With HSE06, we obtain for CrB-type tantalum monoboride (-0.8% biaxial strain in the (001) plane) a theoretical E_gap of 0.00 eV. When unstrained TaB (Cmcm) is measured, the band gap is 0 eV (a metal, no gap). With r2SCANh, we obtain for Ba2SrTeO6 [R-3] a theoretical E_gap of 5.03 eV. With PBEsol, we obtain for TiZn2Ge [P4/mmm] (on the lattice of HfZn2Ge) a theoretical E_gap of 0.00 eV. With HSE06, we obtain for BaSeI [Immm] (on the lattice of BaTeI) a theoretical E_gap of 3.05 eV. With LDA+SOC, we obtain for Ni2PdIn [P4/mmm] a theoretical E_gap of 0.00 eV. Calculations on RbK2I3 [P-3m1] with optB88-vdW yield a theoretical E_gap of 3.85 eV. Calculations on ScCdPd4 [F-43m] (on the lattice of ScCdNi4) with WC yield a theoretical E_gap of 0.00 eV. Calculations on wurtzite cadmium(II) selenide [P6_3mc] (-1.5% biaxial strain in the (11-20) plane) with GLLB-SC yield a theoretical E_gap of 1.46 eV. Measurements on unstrained CdSe (hexagonal, P63mc) find a band gap of 1.8 eV. Calculations on NaSeO4 [P-1] with r2SCAN yield a theoretical E_gap of 3.99 eV. Calculations on Zn3S2Te [Imm2] with HSE06 yield a theoretical E_gap of 2.09 eV. With HSE06, we obtain for HgO [R3m] (on the lattice of CdO) a theoretical E_gap of 0.00 eV. In the lab, unstrained HgO (Pnma) shows a band gap of 2.2 eV. Calculations on Sc2PtPd [P4/mmm] with HSE06 yield a theoretical E_gap of 0.00 eV. With HSE06+D3, we obtain for CdSiS3 [R-3] (on the lattice of ZnSiS3) a theoretical E_gap of 2.18 eV. Calculations on Ca4Bi6O13 [Amm2] (at 15 GPa) with DD-r2SCANH yield a theoretical E_gap of 3.25 eV. When Ca4Bi6O13 (Amm2) at ambient pressure is measured, the band gap is 2.82 eV (powder, diffuse reflectance). With DD-RSH-CAM, we obtain for ordered Mg0.5Hg0.5Te [I-42d] (at 2 GPa) a theoretical E_gap of 1.94 eV. With PBE0, we obtain for B5P3AsSb [R3m] (+3.6% shear strain between [1-100] and [0001]) a theoretical E_gap of 1.23 eV. With HSE06, we obtain for ordered In0.2Al0.8N [I-4] a theoretical E_gap of 4.13 eV. Measurements on In0.2Al0.8N (alloy, P63mc) find a band gap of 4.24 eV (film, along c, 300 K, spectroscopic ellipsometry). Calculations on BaZnTiSe4 [P4/nbm] with HSE06 yield a theoretical E_gap of 2.67 eV. Calculations on Mg2PbSiSb4 [I-4] (+0.8% biaxial strain in the (001) plane) with HSE06 yield a theoretical E_gap of 0.66 eV. Calculations on Li2ZnSiTe4 [I-42m] with r2SCANh yield a theoretical E_gap of 1.89 eV. Calculations on tetragonal calcium wolframate with vdW-DF-cx yield a theoretical E_gap of 3.92 eV. Calculations on Ti2GaGe3 [Amm2] with HSE06 yield a theoretical E_gap of 0.00 eV. With HSE06, we obtain for In2Ni2Te [P-6m2] a theoretical E_gap of 0.00 eV. With r2SCAN, we obtain for Ti2NbMoN2 [P4mm] a theoretical E_gap of 0.00 eV. With HISS, we obtain for CdZnPb2Sb4 [I-4] a theoretical E_gap of 0.00 eV. Calculations on Sr2IrBiO6 [P-1] with r2SCAN (remark: not the ground state; doubtful) yield a theoretical E_gap of 0.00 eV. Calculations on cesium bromodichloride [R-3m] with GW (G0W0@r2SCAN) yield a theoretical E_gap of 5.30 eV. Calculations on ordered Hf0.25Ti0.75N [I4/mmm] with PBEsol yield a theoretical E_gap of 0.00 eV. Calculations on HfZrPtSe6 [P3m1] (-1% biaxial strain in the (0001) plane) with LDA yield a theoretical E_gap of 0.00 eV. With TPSSh, we obtain for MgCu2SnTe4 [I-42m] a theoretical E_gap of 0.74 eV. With HSE06, we obtain for Nb2Pd [I4/mcm] (-0.8% biaxial strain in the (001) plane) a theoretical E_gap of 0.00 eV. With SOGGA, we obtain for Cu3Zn2Al [Cmmm] a theoretical E_gap of 0.00 eV.